Calculated properties

Formula & Space group & Case & Method & Remark & Result & expt. \\
\hline
scheelite-type LuAsO$_4$ & - & - & r2SCAN+D3(BJ)-ATM & without LO-TO splitting & highest zone-center phonon frequency 828 cm-1 & LuAsO4 (I41/amd): highest zone-centre phonon 905 cm⁻¹ (polarised Raman) \\
Co$_2$N & Pnnm & (001) plane strained biaxially by +1.6% & LDA (VWN) & - & density of states within about 0.2 eV of the Fermi level 0.890 states/eV per atom & - \\
ordered HfZrGe$_{0.5}$Si$_{0.5}$ & C2 & - & r2SCAN & - & volume 19 Å³/atom & - \\
ordered Cd$_{0.2}$Zn$_{0.8}$S$_{0.2}$Se$_{0.8}$ & I$\bar{4}$m2 & - & PET-OMat-S (machine-learned potential) & - & shear modulus (Hill average) 24.76 GPa; Young's modulus (Hill average) 64.59 GPa; elastic constant C11 93.74 GPa; elastic constant C12 25.55 GPa; elastic constant C13 44.86 GPa; elastic constant C33 77.31 GPa & - \\
Zr$_2$GaN & R$\bar{3}$m & - & OFR2 & - & formation energy -1.3 eV/atom & - \\
Sc$_4$PdAg & Cmmm & - & r2SCAN & - & density 5.129 g/cm³; mean distance to the nearest neighbour 2.882 Å; lattice constant a 4.655 Å; lattice constant b 11.72 Å; lattice constant c 4.677 Å; mean distance from the Sc site to its 12 nearest neighbours 3.192 Å & - \\
MgZnCdSe$_3$ & P2$_1$ & - & r2SCAN & - & calculated band gap 2.1 eV & - \\
B19 VPt & Pmma & +3% uniaxial strain along [001] & PET-OMAD-S (machine-learned potential) & - & energy relative to the unstrained cell 12.67 meV/atom; uniaxial stress, positive in tension 9.321 GPa & - \\
ordered In$_{0.8}$Ga$_{0.2}$P & I$\bar{4}$ & -4.5% strain along [100], no Poisson relaxation & HSE06 & - & lowest optical phonon at the zone centre (negative if imaginary) 80.18 cm⁻¹ & - \\
ordered In$_{0.5}$Ga$_{0.5}$P$_{0.5}$Sb$_{0.5}$ & P2$_1$/m & cell parameters taken from InAlPSb & PBEsol & without LO-TO splitting & highest zone-center phonon frequency 306 cm-1 & - \\
Ca$_2$CuSi & Fm$\bar{3}$m & cell parameters taken from Ca$_2$AgSi & HSE06 & - & calculated band gap 0.0 eV & - \\
Hf2MnN & Cmcm & - & PET-OMat-S (machine-learned potential) & - & bulk modulus 144 GPa & - \\